First-principles data

r2SCAN+rVV10 predicts that BaCdSiSe₄ (space group I222, #23) has a formation energy of -1.2 eV/atom. DFT-r2SCAN predicts that Ta₂Ir₃Zn₂ (space group I4/mmm, #139) has a formation energy of -0.5 eV/atom. DFT-r2SCAN predicts that CaSn3F12 (space group P1) has a formation energy of -2.9 eV/atom. DFT-r2SCAN gives Ba₈O₇(O₂) (space group P4/mbm, #127) a formation energy of -2.6 eV/atom. r2SCAN+rVV10 gives K₇Sc₁₅S₁₈ (space group P31m, #157) a formation energy of -1.9 eV/atom. DFT-r2SCAN predicts that Zr₂Ni₁₂P₇ (space group P6̄, #174) has a formation energy of -0.8 eV/atom. DFT-PBEsol predicts that TiCr₄As₃S (space group C2/m, #12) has a formation energy of -0.5 eV/atom. r2SCAN+rVV10 gives K16Mg15AlTe16SCl15 (space group P1) (no spin) a formation energy of -1.6 eV/atom. Experiment gives ScPt3 (Pm-3m) a formation enthalpy of -380 kJ/mol. MS2 predicts that L12 ScPt3 (space group Pm-3m) has a formation energy of -1.1 eV/atom. r2SCAN+rVV10 predicts that Na₃AgSn₂S₆ (space group C2/m, #12) has a formation energy of -0.9 eV/atom. DFT-r2SCAN gives WReO₆ (space group P6/mmm, #191) a formation energy of -2.0 eV/atom. DFT-r2SCAN predicts that ZnSCl₂ (space group C2, #5) has a formation energy of -1.0 eV/atom. DFT-r2SCAN gives YCr₄C₄ (space group P4₂/nmc, #137) a formation energy of 0.1 eV/atom. r2SCAN+U gives Cu₇HgW₈O₃₂ (space group C2, #5) a formation energy of -1.7 eV/atom. DFT-r2SCAN predicts that HfZr₂Ni₂ (space group Pnnm, #58) has a formation energy of -0.4 eV/atom. HSE06+D3 predicts that Y₂Te₂S (space group R3̄m, #166) has a formation energy of -1.8 eV/atom. Experimentally, In2S3 (I41/amd) has a formation enthalpy of -85 kcal/mol (298 K). DFT-HSE06 predicts that β-In₂S₃ has a formation energy of -0.7 eV/atom. DFT-r2SCAN predicts that Re₅B₆ (space group P6₃/mmc, #194) has a formation energy of -0.4 eV/atom. DFT-HSE06 predicts that AgTaTeO₆ (space group P312, #149) has a formation energy of -1.5 eV/atom. DFT-r2SCAN gives PdOsSbTe₃ (space group P2₁, #4) a formation energy of -0.2 eV/atom. DFT-r2SCAN gives Ag8AuSc7(SeO4)16 (space group C2/m) a formation energy of -1.2 eV/atom. When K2S (Fm-3m) is measured, the formation enthalpy is -91 kcal/mol (298 K). r2SCAN+rVV10 gives K₂S (space group P6̄, #174) a formation energy of -1.2 eV/atom. DFT-r2SCAN predicts that LaRhAs (space group I4₁md, #109) has a formation energy of -1.3 eV/atom. r2SCAN+rVV10 gives oxammite ((NH₄)₂C₂O₄·H₂O) a formation energy of -0.9 eV/atom.